First-principles data

r²SCAN predicts that Pb2 Y1 (Cmcm, No. 63) ((100) biaxial strain, ε = +1.5%) has a lattice parameter along the a axis of 4.470 Å, a cell length b of 17.07 Å, a c of 4.562 Å, a volumetric mass density of 9.607 g/cc, an average distance from each atom to its closest neighbor of 3.206 Å and a distance from yttrium to the closest atom in its first coordination shell of 3.242 Å. Measurements on Pb2 Y1 (Cmcm) find a = 4.55, b = 16.46, c = 4.45 Å (diffraction, on the paper's own axes).